{"formula": "rhombohedral B₅N₂P₂As", "sg": "R3m, no. 160", "xc": "DFT (LDA)", "atomic volume [Å³/atom]": 9.4}
{"formula": "orthorhombic V₂ReCuAs₂", "sg": "Imma, no. 74", "xc": "DFT-r2SCAN", "atomic volume [Å³/atom]": 14.5}
{"formula": "rhombohedral BaTiO₃", "case": "(112̄0) in-plane biaxial strain of -0.8%", "expt.": "unstrained BaTiO3 (R3m): volume = 12.84 Å³/atom (diffraction)", "xc": "MACE-MPA-0 (machine-learned potential)", "atomic volume [Å³/atom]": 13.3}
{"formula": "BaSrV2O7", "sg": "C2", "xc": "PET-MAD-S 1.6 (machine-learned potential)", "atomic volume [Å³/atom]": 17.3}
{"formula": "half-Heusler NaMgP", "sg": "F4̄3m, no. 216", "xc": "rSCAN", "atomic volume [Å³/atom]": 21.1}
{"formula": "tetragonal In₄AlPBi₄", "sg": "I4̄m2, no. 119", "xc": "DFT-r2SCAN", "atomic volume [Å³/atom]": 34.4}
{"formula": "tetragonal CdSiN₂", "sg": "I4̄2d, no. 122", "case": "(001) in-plane biaxial strain of -1.2%", "xc": "SOGGA", "atomic volume [Å³/atom]": 11.6}
{"formula": "trigonal Ga₂AlAsSb₂", "sg": "P3m1, no. 156", "xc": "DFT-HSE06", "atomic volume [Å³/atom]": 27.1}
{"formula": "cubic YZrF₆", "sg": "Fm3̄m, no. 225", "xc": "PET-OMAD-S (machine-learned potential)", "atomic volume [Å³/atom]": 19.4}
{"formula": "rhombohedral H₄PbNCl₃", "sg": "R3, no. 146", "case": "at 4 GPa", "xc": "DFT-PBEsol", "atomic volume [Å³/atom]": 17.0}
{"formula": "orthorhombic InGa₃As₄", "sg": "Pmm2, no. 25", "case": "(010) in-plane biaxial strain of -1%", "xc": "GFN1-xTB (tight binding)", "atomic volume [Å³/atom]": 24.0}
{"formula": "tetragonal RhPd₃", "sg": "I4/mmm, no. 139", "xc": "vdW-DF2", "atomic volume [Å³/atom]": 16.7}